Calculated properties

[PBE0@PBE] WO2, sheet, two layers, turned 180°, O over a hollow: computed band-gap energy = 2.67 eV
[SevenNet-0 (machine-learned potential)] ordered MnAlSi0.5Ge0.5 (P4/nmm, No. 129), superlattice, 2/2 stacking: formation enthalpy = -0.30 eV atom⁻¹
[DFT-LDA] Th-Sn-Bi compound Th2Sn3Bi3 (R-3m, No. 166), superlattice, 1/1 stacking: DOS within ~0.4 eV of E_F = 0.615 states/eV per atom
[DFT (PBEsol)] Al2 La1 O6 Sb1 (P4/mmm, No. 123), superlattice, 1/1 stacking: average high-frequency dielectric constant = 6.690, long-wavelength index of refraction (isotropic average) = 2.587, birefringence (n_e − n_o) = -0.093
[DFT (PBEsol)] HfTiTa2Nb2C6 (P3m1), 2 + 2 superlattice: density = 10.64 g/cm³, mean nearest-neighbor separation = 2.213 Å, a-axis lattice constant = 3.147 Å, c = 30.77 Å, mean separation ⟨d⟩ between hafnium and its 6 closest neighbors = 2.270 Å, mean separation ⟨d⟩ between titanium and its 6 closest neighbors = 2.190 Å
[r2SCAN meta-GGA] B1 Co2 Fe1 Sn1 (P4/mmm, No. 123) (remark: doubtful: it includes the strain energy of another functional's geometry): formation enthalpy = 0.08 eV atom⁻¹
[DFT (PBE)] lanthanum yttrium scandium oxide LaYSc2O6 (P-3m1, No. 164), superlattice, 1/1 stacking: density = 4.738 g/cm³, mean nearest-neighbor separation = 2.126 Å, a-axis lattice constant = 3.677 Å, c = 12.39 Å, mean separation ⟨d⟩ between yttrium and its 6 closest neighbors = 2.330 Å, mean separation ⟨d⟩ between lanthanum and its 6 closest neighbors = 2.404 Å
[SevenNet-0 (machine-learned potential)] O6 Te1 W1 (R32, No. 155), superlattice, 2/2 stacking: G_Hill = 80.32 GPa, modulus of elasticity (Hill average) = 174.3 GPa, ν_H = 0.085, longitudinal sound speed in the polycrystalline material = 5.180 km s⁻¹, S-wave velocity of the polycrystalline material = 3.489 km s⁻¹, Debye temperature Θ_D from the average sound velocity = 484.6 K
[DFT (PBE)] Hg1 Mg2 Pt2 Si2 Tl1 (P3m1, No. 156), superlattice, 3/3 stacking: mean atomic volume = 20.8 Å3/atom
[PBE+D3(BJ)] ordered Si0.5Ge0.5S2 (Pccm, No. 49), superlattice, 1/1 stacking: formation enthalpy = -0.56 eV atom⁻¹
[PET-OMAD-S (machine-learned potential)] Hg1 S2 Se2 Si1 Zn1 (P-4, No. 81), superlattice, 2/2 stacking: formation enthalpy = -0.48 eV atom⁻¹
[DFT-LDA] AlVSe2S2 (P2/m), 2 + 2 superlattice: net magnetization = 0.01 μ_B/atom
[r2SCAN meta-GGA] paraelectric LiTaO3: mean atomic volume = 10.6 Å3/atom [experiment: LiTaO3 (R3c): volume = 10.57 Å³/atom (293 K, diffraction)]
[HSE06 hybrid DFT] Bi1 Sb1 Se1 Te2, 2D sheet, bilayer, parallel stacking, Te over Sb: computed band-gap energy = 0.79 eV
[DFT (PBE)] Sb2FeGaO6 (R3) (remark: not the ground state): formation enthalpy = -1.30 eV atom⁻¹
[DFT-LDA] C1 F1 La2 (R-3m, No. 166): DOS within ~0.4 eV of E_F = 0.340 states/eV per atom